Formula  System  Method  Ionisation energy by HSE06 [eV]  Electron affinity by HSE06 at the most stable face [eV]  measured
orthorhombic GeS  (100) slab  HSE06, with the vacuum from r2SCAN+rVV10  5.17  3.50  GeS (Pnma): electron affinity = 4.11 eV (photoemission ionisation energy minus band gap); GeS (orthorhombic (GeS-type, Pnma)): ionisation energy = 5.7 eV (photoemission)